First-principles data

NaAsSe2 in Pbca by optB88-vdW -> formation energy -0.58 eV per atom
PbBiO2Cl in Cmcm by r2SCAN+D3 -> formation energy -1.48 eV per atom
β-Pt3Nb by AM05 -> formation energy -0.69 eV per atom
demicheleite-(Cl) (bismuth sulfochloride) in Pnma by hybrid DFT (HSE06) (remark: it relaxed far from the starting structure) -> formation energy -0.68 eV per atom; vs experimental value: formation enthalpy -208 kJ/mol (give or take 0.023, at 298 K, from decomposition pressures)
Ga2Na2GeS6 in Fdd2 by HSE06+D3 -> formation energy -0.96 eV per atom
Nb3CuO8 in P21/c by DFT-PBE -> formation energy -2.33 eV per atom
Ta3N5 (tantalum(V) nitride) in Cmcm by vdW-DF-cx -> formation energy -1.17 eV per atom; vs experimental value: formation enthalpy -849.8 kJ/mol (powder, high-temperature oxide melt drop solution calorimetry)
KF (potassium fluoride) in Fm-3m by r2SCAN-L -> formation energy -2.82 eV per atom; vs experimental value: formation enthalpy -568.7 kJ/mol (298 K, thermochemical table)
BeTe in F-43m by r2SCAN-L -> formation energy -0.45 eV per atom
orthorhombic LaInO3 in Pnma by HSE06+D3 -> formation energy -2.70 eV per atom
chalcopyrite manganese germanium diphosphide by DFT (LDA) -> formation energy 0.03 eV per atom
cerussite (lead carbonate) in Pnma by revTPSS -> formation energy -1.35 eV per atom; vs experimental value: formation enthalpy -700 kJ/mol (cerussite, 298 K)
Ba9SrTi10O30 in P4 by DFT-PBE -> formation energy -3.10 eV per atom
cubic Laves phase LaAl2 in Fd-3m by revPBE+D3 -> formation energy -0.50 eV per atom; vs experimental value: formation enthalpy -36 kcal/mol (298 K)
In2EuAs2 in P63/mmc by RPBE -> formation energy -0.59 eV per atom
zinc-blende mercury selenide by revTPSS -> formation energy -0.17 eV per atom; vs experimental value: formation enthalpy -10.4 kcal/mol (298 K)
Heusler SnNbNi2 by DFT (r2SCAN) -> formation energy -0.19 eV per atom
Fe2(SeO3)3 (ferric selenite) in P63/m by vdW-DF-cx -> formation energy -0.95 eV per atom; vs experimental value: Fe2(SeO3)3 (phase not stated): formation enthalpy -1706.2 kJ/mol (298 K)
kyawthuite (bismuth antimonate) in C2/c by optB86b-vdW -> formation energy -1.49 eV per atom
K3YF6 in P21/c by DFT (r2SCAN) -> formation energy -3.58 eV per atom
Mg2EuSb2 in P-3m1 by DFT-PBEsol -> formation energy -0.75 eV per atom
chalcopyrite zinc germanium phosphide by r2SCAN+D4 -> formation energy -0.29 eV per atom; vs experimental value: formation enthalpy -96.7 kJ/mol, or -0.251 eV/atom
lacunar spinel V4AlS8 in F-43m by vdW-DF-cx -> formation energy -1.09 eV per atom
monoclinic lanthanum vanadate by DFT (LDA) -> formation energy -3.31 eV per atom
cubic barium titanate in Pm-3m by SCAN -> formation energy -3.44 eV per atom; vs experimental value: BaTiO3 (P4mm): formation enthalpy -1660 kJ/mol (298 K, Barin's thermochemical tables)
full-Heusler Pd2LiGe by MS2 -> formation energy -0.62 eV per atom
SrMgSnSe4 in Fdd2 by optB86b-vdW -> formation energy -1.12 eV per atom
C15 Al2Ca by RPBE -> formation energy -0.31 eV per atom; vs experimental value: formation enthalpy -100 kJ/mol
cubic Laves phase Ir2La by r2SCAN+D3 -> formation energy -0.78 eV per atom
C15 ScAl2 in Fd-3m by hybrid DFT (HSE06) -> formation energy -0.52 eV per atom; vs experimental value: formation enthalpy -141.6 kJ/mol (reaction calorimetry)
VAgCs2S4 in Fddd by r2SCAN+D4 -> formation energy -1.15 eV per atom
GaYBa2Te5 in Cmc21 by LAK -> formation energy -1.45 eV per atom